DFT results

LiNbIrIn (F-43m)
functional: revPBE0
calculated band gap E_g: 1.75 eV

CsK2LiCl4 (Cmmm)
functional: MACE-MPA-0 (machine-learned potential)
maximum zone-centre vibrational frequency of the computational cell: 198.4 cm^-1

zinc-blende ZnSe
functional: rSCAN
calculated band gap E_g: 1.85 eV
measured: band gap = 2.7 eV (p-type)

GaAl5P5As (Cm), at 1 GPa
functional: GFN1-xTB (tight binding)
volume: 21.3 Å^3/atom

CdZrO3 (Pnma)
functional: HSE03
calculated band gap E_g: 3.91 eV

ZrTaRu2 (Fm-3m)
functional: DFT (r2SCAN)
remark: doubtful: two programs disagree under PBEsol
electron-phonon coupling constant λ: 0.812

LiLuAg (P-62m)
functional: DFT-PBEsol
N(E) within ~0.4 eV of E_F: 0.754 states/eV per atom
Voigt–Reuss–Hill shear modulus: 14.80 GPa
VRH-averaged elastic modulus E: 40.83 GPa
C11: 73.07 GPa
C12: 40.83 GPa
C13: 52.87 GPa

delafossite CuAlO2 (R-3m)
functional: DFT (LDA)
remark: without LO-TO splitting
ω_max(Γ): 777 cm^-1
measured: highest zone-centre phonon = 767.2 cm⁻¹ (rhombohedral delafossite, Raman spectroscopy)

rutile SnO2, +3% shear deformation between [001] and [110]
functional: HSEsol
calculated band gap E_g: 2.67 eV
measured: unstrained SnO2 (rutile, P42/mnm): band gap = 3.54 eV (298 K, direct)

Sr2CdSe3 (Immm)
functional: hybrid DFT (HSE06)
calculated direct gap E_g,dir: 2.288 eV

K4HClBr2 (P2/m)
functional: DFT-PBEsol
bulk modulus B: 15 GPa

TiSe3 (P21/m)
functional: TM
remark: doubtful: the gap is so narrow that the bands may be crossed or inverted
calculated band gap E_g: 0.09 eV

HfTaNi6 (P-6m2)
functional: DFT (r2SCAN)
N(E) within ~0.2 eV of E_F: 0.427 states/eV per atom

TiWAu (P-3m1)
functional: OFR2
formation enthalpy: -0.07 eV/atom

Zn3Se2Te (P3m1)
functional: Stillinger-Weber (force field)
softest optical mode frequency at q = 0 (negative if unstable): 61.52 cm^-1

AgCu (R-3m)
functional: DFT-PBEsol
Debye temperature from elastic constants: 288.1 K

Ti4CrC4 (I4/m)
functional: DFT-PBEsol
volume: 10.6 Å^3/atom

ordered Al0.5Ga0.5N (R-3m)
functional: DFT-PBEsol
softest optical mode frequency at q = 0 (negative if unstable): 197.2 cm^-1
κ_l,avg (300 K): 17.63 W/m·K
κ_L (⊥ c, 300 K): 17.59 W/m·K
lattice thermal conductivity in the c direction at 300 K: 17.71 W/m·K
orientation-averaged phonon thermal conductivity at 300 K for isotopically pure material: 17.74 W/m·K

Sc2AlN3 (P21/m)
functional: WC
direction-averaged hole mass m_h (harmonic mean): 0.422 m_e

Zr2TiSSe5 (Cm), at 1 GPa
functional: rVV10
N(E) within ~0.2 eV of E_F: 0.146 states/eV per atom

TaNb3Pt4 (Fmm2)
functional: DFT (r2SCAN)
N(E) within ~0.4 eV of E_F: 0.773 states/eV per atom
maximum zone-centre vibrational frequency of the computational cell: 230.4 cm^-1
mixing energy relative to NbPt and TaPt in the Pmma structure: -2.350 meV atom⁻¹

OsRuP4 (P2/m)
functional: DFT (LDA)
calculated direct gap E_g,dir: 1.053 eV

YScIn2N4 (C2/m), +1.2% biaxial strain in the (001) plane
functional: DFT (r2SCAN)
remark: without LO-TO splitting
ω_max(Γ): 594 cm^-1

Ga4N3P (Pm)
functional: PET-MAD-S 1.6+D3(BJ) (machine-learned potential)
remark: without LO-TO splitting
ω_max(Γ): 649 cm^-1